BiNdRb2S4 (space group P2/m) was studied in r²SCAN+rVV10 shifted to the HSE06 gap, where its refractive index n (λ → ∞) equals 2.43, its high-frequency dielectric constant equals 5.89, its optical constant n at 589 nm equals 2.61, its long-wavelength birefringence equals 0.188, its birefringence Δn at 589 nm equals 0.264 and its Abbe number equals 9.7. When CsNiF3 (phase not stated) is measured, the saturation moment per atom is 0.12 μB (4.2 K, not the form ordering near 2.7 K). hexagonal cesium nickel fluoride was studied in r²SCAN+U, where its net spin moment equals 0.4 Bohr magnetons per atom. Within DFT-r2SCAN, ZnPt6Fe (space group P4/mmm) is found to have a number of electrons in occupied 3d states per Fe atom of 6.4, an occupied Fe 3d band center relative to the Fermi level of -4.17 eV, a number of electrons in occupied 5d states per Pt atom of 9.0, an occupied Pt 5d band center relative to the Fermi level of -3.53 eV, a number of electrons in occupied 3d states per Zn atom of 10 and an occupied Zn 3d band center relative to the Fermi level of -7.22 eV. Within DFT-r2SCAN, TbCuAl (space group P-62m) is found to have an absorption cross section per unit volume of a small sphere in water from 400 to 700 nm of 16 μm²/μm³ and an absorption cross section per unit volume of a small sphere in water from 700 to 1350 nm of 5.4 μm²/μm³. La2PdAg2 (space group Amm2) was studied in DFT-r2SCAN, where its number of electrons in occupied 4d states per Ag atom equals 9.7 and its occupied Ag 4d band center relative to the Fermi level equals -5.14 eV. Within DFT-r2SCAN, BaLaMg4Pt2 (space group Amm2) is found to have a real part of the dielectric constant at a wavelength of 633 nm of -4.5 and an ε_2 at 633 nm of 19. Within DFT-r2SCAN, NpBi2TlO8 (space group C2/m) is found to have a bandgap (r2SCAN, SOC not included) of 0.24 eV. Ga2Mo2C (space group P63/mmc) was studied in DFT-r2SCAN, where its ρ × λ (worst axis) equals 76.2 ×10⁻¹⁶ Ω m². Within DFT-HSE06, FeNbTe2 (space group P21/c) is found to have a calculated band gap of 0.0 eV. Within r²SCAN+U, Ni2PdF8 (space group C2/m) is found to have an elastic constant C11 of 149 GPa, an elastic constant C12 of 40.1 GPa, an elastic constant C13 of 55.4 GPa, an elastic constant C22 of 186 GPa, an elastic constant C23 of 51.9 GPa and an elastic constant C33 of 146 GPa. InPtYb (space group P-62m) was studied in DFT-r2SCAN, where its calculated band gap equals 0.0 eV. In2YCa (space group P4/mmm) was studied in DFT-r2SCAN, where its N(E_F) equals 0.49 per eV per atom. Within DFT-r2SCAN, Zr5C4O (space group Immm) is found to have a position of the reflectivity dip of 590 nm and a R at the reflectance dip of 25 %. Within r²SCAN+U, MnY2SbO7 (space group Imma) is found to have a magnetization of 0.35 T. TiPd5Si (space group P4/mmm) was studied in DFT-r2SCAN, where its bulk modulus B equals 189 GPa. PdY3Na3O8 (space group R-3m) was studied in DFT-r2SCAN, where its hull distance equals 68 meV per atom, its atomisation energy per atom equals 5.37 eV/atom and its mass density equals 4.54 g/cm3. Cs3H2I (space group P-3m1) was studied in r²SCAN+rVV10, where its average atomic basin volume of cesium from Bader analysis equals 42.5 Å^3, its average atomic basin volume of hydrogen from Bader analysis equals 22.1 Å^3 and its average atomic basin volume of iodine from Bader analysis equals 58.6 Å^3. Mn2Pd3 (space group I4/mmm) was studied in DFT-r2SCAN, where its number of electrons in occupied 3d states per Mn atom equals 5.4, its occupied Mn 3d band center relative to the Fermi level equals -3.45 eV, its number of electrons in occupied 4d states per Pd atom equals 9.4 and its occupied Pd 4d band center relative to the Fermi level equals -3.08 eV. Within DFT-r2SCAN, Mn5CaP3 (space group Cmcm) is found to have a shortest Mn–P distance of 2.33 angstrom and a shortest Ca–P distance of 3.02 angstrom. Mo2W2Nb3 (space group P-1) was studied in DFT-r2SCAN, where its 4d-projected local density of states at the Fermi level per eV per niobium atom equals 0.45, its 5d-projected local density of states at the Fermi level per eV per tungsten atom equals 0.36 and its 4d-projected local density of states at the Fermi level per eV per molybdenum atom equals 0.39. Within DFT-r2SCAN, Au2CoTa (space group P4mm) is found to have an ω_p of 3.94 eV, a root-mean-square Fermi velocity of 4.07 ×10⁵ m/s, a figure of merit ρ_0λ of 14.1 ×10⁻¹⁶ Ω m², a minimum plasma frequency of 3.05 eV, a plasma frequency along the direction where it is highest of 4.31 eV and a resistivity scaling figure of merit ρλ for the best axis of 11.8 ×10⁻¹⁶ Ω m². Al2SrSiO3N2 (space group P212121) was studied in r²SCAN shifted to the HSE06 gap, where its refractive index n_a at 589 nm equals 1.81, its b-axis refractive index at 589 nm equals 1.80 and its refractive index n_c at 589 nm equals 1.80. RuY2Si2 (space group C2/m) was studied in DFT-r2SCAN, where its shortest Ru–Si distance equals 2.39 angstrom, its distance between nearest silicon atoms equals 2.52 angstrom and its shortest Y–Si distance equals 2.91 angstrom. Au2Ag3Mg4 (space group C2/m) was studied in DFT-r2SCAN, where its average Mg Bader charge equals 1.58 e, its average Ag Bader charge equals -0.84 e and its average Au Bader charge equals -1.90 e. Within r²SCAN+rVV10, C12H4F4I2N2 (space group P-1) is found to have an E_f of -0.2 eV/atom. Within DFT-r2SCAN, Pt6PdHf (space group P4/mmm) is found to have a ρ × λ (worst axis) of 9.22 ×10⁻¹⁶ Ω m². When CuP2 (monoclinic, P21/c) is measured, the electronic permittivity is 10.5 (film, 300 K, spectroscopic ellipsometry). Within r²SCAN shifted to the HSE06 gap, CuP2 (space group P21/c) is found to have a refractive index n (λ → ∞) of 3.61, a high-frequency dielectric constant of 13.1, an optical constant n at 589 nm of 4.45, a long-wavelength birefringence of 0.124, a birefringence Δn at 589 nm of 0.344 and an absorption threshold for vertical transitions at α = 1 μm⁻¹ of 1.91 eV. ordered Sr0.5Ca0.5Ni2Ge (space group P-6m2) was studied in DFT-r2SCAN, where its ħω_p (intraband, unscreened) equals 5.33 eV, its minimum unscreened plasma energy over polarizations equals 1.74 eV, its lowest plasmon energy equals 6.76 eV, its −ε_1/ε_2 at 633 nm equals 0.18, its solar absorptivity of the opaque material equals 43 % and its visible transmittance T_vis at a film thickness of 10 nm equals 40 %. ZnY8Te4Se3 (space group R-3m) was studied in r²SCAN+rVV10, where its ħω_p (intraband, unscreened) equals 2.82 eV, its minimum unscreened plasma energy over polarizations equals 2.32 eV, its lowest plasmon energy equals 15.89 eV, its −ε_1/ε_2 at 633 nm equals 0.04, its solar absorptivity of the opaque material equals 55 % and its visible transmittance T_vis at a film thickness of 10 nm equals 59 %. Within DFT-r2SCAN, AlAgLi4 (space group Immm) is found to have an absorption cross section per unit volume of a small sphere in water from 400 to 700 nm of 40 μm²/μm³ and an absorption cross section per unit volume of a small sphere in water from 700 to 1350 nm of 3.5 μm²/μm³. ScZr2In (space group I4/mmm) was studied in DFT-r2SCAN, where its number of electrons in occupied 3d states per Sc atom equals 1.8, its occupied Sc 3d band center relative to the Fermi level equals -1.19 eV, its number of electrons in occupied 4d states per Zr atom equals 3.1, its occupied Zr 4d band center relative to the Fermi level equals -1.20 eV, its number of electrons in occupied 5s states per In atom equals 1.2 and its occupied In 5s band center relative to the Fermi level equals -6.06 eV. Within DFT-r2SCAN, MnFe (space group Pmmn) is found to have an E_f of 0.0 eV/atom.